CoNi3Cu2Sn6 [P-3m1]
functional: LDA
density of states within about 0.4 eV of the Fermi level: 0.495 states/eV per atom

V5B2Si T2 phase
functional: PBE
largest spin moment on one atom: 0.000 μB

InGa6Sb7 [R3m], +1% uniaxial strain along [11-20]
functional: r2SCAN
volume: 29.9 Å³/atom

nickel monosilicide [Pmmn], (100) plane strained biaxially by -2.4%
functional: RPBE
density of states within about 0.2 eV of the Fermi level: 0.278 states/eV per atom
mean Fermi velocity: 5.706 10⁵ m/s

BaPbTi2O6 [Amm2], at 9 GPa
functional: PBEsol+U
remark: doubtful
hole mass (harmonic mean over directions): 0.809 m_e

titanium [Im-3m]
functional: vdW-DF-cx
volume: 16.5 Å³/atom
lab value: volume 17.68 Å³/atom (298 K, diffraction)

antimony, free-standing 2D crystal
functional: PBEsol+D3(BJ)
remark: doubtful
work function: 3.79 eV

HfZr2O6 [I4/mmm]
functional: PBE
theoretical band gap: 3.57 eV